1. ordered Mg0.25Zn0.75Se0.0625S0.9375 (space group R3m, rhombohedral): r²SCAN V/N 20 A^3/atom
2. hausmannite (manganese(II,III) oxide): HSE V/N 11 A^3/atom [measured: volume 11.21 Å³/atom (diffraction)]
3. Y4C5 (space group Pbam, orthorhombic): r²SCAN V/N 16 A^3/atom
4. Cu3VO4 (space group I-42m): r²SCAN V/N 11 A^3/atom
5. LiGeSbSe3 (space group Pmn21, orthorhombic): r2SCAN+rVV10 V/N 23 A^3/atom
6. RbLi2PS4 (space group I-42m, tetragonal): r2SCAN+rVV10 V/N 22 A^3/atom
7. ZnSO4 (space group F-43m): HSE V/N 20 A^3/atom [measured: ZnSO4 (Pnma): volume 11.48 Å³/atom (diffraction)]
8. InMo3Te3 (space group P63/m, hexagonal): r²SCAN V/N 26 A^3/atom
9. SrCo12O19 (space group P63/mmc): r²SCAN V/N 9 A^3/atom
10. chalcopyrite silver indium sulfide (space group I-42d, tetragonal): r2SCAN+rVV10 V/N 24 A^3/atom [measured: volume 24.16 Å³/atom (diffraction)]
11. NaNi2O4 (space group P2/m): r2SCAN+U V/N 11 A^3/atom
12. LiCu3 (space group I4/mmm, tetragonal): r²SCAN V/N 12 A^3/atom